Computed values

crystal  symmetry  system  expt.  theory  atomic volume [Å³/atom]
BaMg2Sb2  P-3m1  under 4.5 GPa  BaMg2Sb2 (P-3m1) at ambient pressure: volume 31.92 Å³/atom (diffraction)  LAK  30.5
B2 MgLa  Pm-3m  -  volume 31.29 Å³/atom (diffraction)  LDA  28.8
CaPd2P2  Fmmm  -  -  PET-OMAD-S (machine-learned potential)  16.3
rock-salt CsCl  Fm-3m  -  volume 43.24 Å³/atom (diffraction)  PBEsol+D3(BJ)  37.8